Calculated properties

Fe2 O4 Zn1 (P21/m); r2SCAN+U; calculated band gap E_g 2.82 eV; vs experiment: Fe2 O4 Zn1 (Fd-3m): optical gap 1.92 eV
ordered In0.125Al0.875Sb (C2); r2SCAN+rVV10; calculated band gap E_g 1.38 eV
B12 Ba11 Ca7 N24 (C2/m); hybrid DFT (HSE06); calculated band gap E_g 3.31 eV
Rh3SnBi2 (P6/mmm); r2SCAN+rVV10; calculated band gap E_g 0.00 eV
Ga1 Ge2 Nd5 O13 (P21/m); hybrid DFT (HSE06) (remark: 4f levels left out); calculated band gap E_g 5.34 eV
Ir1 Sn1 Ta1 (F-43m); hybrid DFT (HSE06); calculated band gap E_g 1.60 eV; vs experiment: optical gap 2.4 eV (diffuse reflectance)
O21 Y10 (C2/m); hybrid DFT (HSE06); calculated band gap E_g 5.48 eV
Sc9Ti11Si12 (P-62m); DFT (r2SCAN); calculated band gap E_g 0.00 eV
As2 Cd1 K4 (R-3m); DD-RSH-CAM with spin-orbit coupling; calculated band gap E_g 1.87 eV
B2 Cd2 Rh5 Si1 (P4/mbm); DFT (LDA); calculated band gap E_g 0.00 eV
Al2 Be1 O6 Si1 (P-1); hybrid DFT (HSE06); calculated band gap E_g 5.23 eV
Al2 Ca1 Ge1 O6 (P-1); DFT (r2SCAN); calculated band gap E_g 4.62 eV
Cu1 In1 Mg2 Se4 (Cm); hybrid DFT (HSE06); calculated band gap E_g 1.03 eV
Al1 Ge2 Li1 N4 (Pc); DFT (r2SCAN); calculated band gap E_g 3.69 eV
Ag2 Be1 Sn1 Te4 (I-42m); hybrid DFT (HSE06); calculated band gap E_g 0.28 eV
Sc3TiRh4SbTe3 (P-43m); evGW0; calculated band gap E_g 1.04 eV
K2C2O4·H2O (C2/c); r2SCAN+rVV10; calculated band gap E_g 3.94 eV
wurtzite MgTe (P63mc); DD-RSH-CAM with spin-orbit coupling; calculated band gap E_g 3.73 eV; vs experiment: band gap 3.49 eV (β, wurtzite, direct)
α-quartz SiO2 (P3121); DD-r2SCANH; calculated band gap E_g 10.52 eV; vs experiment: band gap 9.0 eV (quartz, approximate)
Ge2 O10 Pt1 Si2 Sr1 (P-421c); PBE0; calculated band gap E_g 4.76 eV
Hf2 N3 Rb1 (I4/mmm); hybrid DFT (HSE06); calculated band gap E_g 2.39 eV
Ag8 Al6 F32 In1 Tc1 (P-1); hybrid DFT (HSE06); calculated band gap E_g 2.08 eV
Sr29La2O32 (Cmmm); hybrid DFT (HSE06); calculated band gap E_g 4.53 eV
ordered Ga0.5Al0.5As (P41212); r2SCAN+rVV10; calculated band gap E_g 1.30 eV
As8 Hf4 O27 (P1); hybrid DFT (HSE06); calculated band gap E_g 4.27 eV
Mg4 N2 O1 (R3m); r2SCAN+rVV10; calculated band gap E_g 1.52 eV
Hf2 O5 Pb1 (P21/c); hybrid DFT (HSE06); calculated band gap E_g 3.87 eV
S16 Sr1 Zn15 (Pmn21); r2SCANh; calculated band gap E_g 3.37 eV
Rb3Sr2TaO6 (C2/m); DD-RSH-CAM with spin-orbit coupling; calculated band gap E_g 6.62 eV
Ag2CdSiSe3S (Cm); HSE06+D3; calculated band gap E_g 1.60 eV
Ge1 Ir1 V1 (F-43m); DFT (r2SCAN); calculated band gap E_g 0.55 eV
O6 Ra2 Te1 Zn1 (Fm-3m); DD-r2SCANH with spin-orbit coupling; calculated band gap E_g 3.11 eV